formula; space group; case; functional; remark; net magnetic moment [μB per atom]; measured
IrPt2Ni; Pmmm; -; HSE06 hybrid DFT; -; 0.90; -
Ni2In; Fd-3m; fixed Cu2In cell; r2SCAN+rVV10; -; 0.20; -
ZrVRu2; P4/mmm; -; DFT (PBEsol); -; 0.14; -
NiRu; Pm-3m; on the lattice of NiMn; r2SCAN+rVV10; -; 0.00; -
Ir2CoNi; C2/m; +1.5% uniaxial strain along [100], other dimensions held; DFT (PBEsol); -; 0.60; -
AlB2-type CrB2; -; -; DFT-LDA; -; 0.00; -
KGdTe2; R-3m; under uniaxial strain of -0.8% in the [0001] direction; HSE06 hybrid DFT; -; 1.75; -
CoNiF2Br2; Pm; -; HISS; -; 0.83; -
Ti2AuAg3; P4mm; -; HSEsol; -; 0.18; -
MoGaOCl4; C2; -; LC-ωPBE; -; 0.14; -
MnCu; P4/mmm; on the lattice of MnPd; LAK; -; 0.00; -
MnGaGe; P4/nmm; -; vdW-DF; -; 0.80; net moment = 0.553 μB/atom (at 4.2 K, from the saturation magnetisation)
MnCuAl2; P4/mmm; -; HISS; -; 0.86; -
CrPtS2; R-3m; -; r2SCAN meta-GGA; doubtful: it relaxed to a cell whose proportions differ from the given one's by over 8%; 0.70; -
MnCoP4; P2/m; fixed MnRuP4 cell; PBEsol+SOC; -; 0.14; -
Fe3NiB2; Fmm2; -; DFT (PBEsol); -; 0.97; -
VPt2S5Se; P3m1; -; LAK; -; 0.11; -
Cu3Ni; I4/mmm; fixed Cu3Al cell; DFT-LDA; -; 0.00; -
LaRuBiO6; P312; -; optB88-vdW; -; 0.22; -
MnInAl; P42/mmc; -; HSE12s; not the ground state; 1.26; -
rhombohedral BiFeO3; -; uniaxial [0001] strain of -1.5%, laterally clamped; r2SCAN meta-GGA; -; 0.00; BiFeO3 (perovskite): saturation moment per atom = 0.01 μB (in a saturating field, 5 K, weak ferromagnetism of canted antiferromagnet, epitaxial film, SQUID magnetometry)
WCo5; P-62m; -; PBEsol+SOC; -; 0.62; -
VCrIr3Ni3; P-6m2; -; r2SCAN meta-GGA; doubtful: two programs disagree under PBEsol; 0.39; -
Ir2MnGa; P4/mmm; -; mBEEF; -; 1.06; -
L12 CrPd3; -; under uniaxial strain of -1.5% in the [001] direction; DFT-LDA; -; 0.00; -
Sr2Mn2OTe2F2; I4/mmm; fixed Sr2Mn2OSe2F2 cell; DFT-LDA; -; 0.00; -
ScFe; Pm-3m; -; HSE06 hybrid DFT; -; 0.85; -
MgMnNi4Au2N2; I4/mmm; -; DFT-LDA; not the ground state; 0.35; -
Ni5Li; P4/mmm; -; HSEsol; -; 0.59; -
YFe2SiGe; I4mm; -; HSE06 hybrid DFT; doubtful: it relaxed to a cell whose proportions differ from the given one's by over 8%; 1.12; -
CuAl2-type FeGe2; -; +0.8% biaxial strain parallel to (110); LAK; -; 0.65; -
VZr2; P6/mmm; -; r2SCAN meta-GGA; -; 0.45; -